DFT results

Crystal	Space group	Theory	Result	observed
K2Pb2O3	I213, no. 199	r2SCAN	average volume per atom 22 A^3/atom	volume = 21.31 Å³/atom (diffraction)
Ba2MnTe3	Pnma	HSE06	theoretical minimum direct energy gap 2.06 eV	-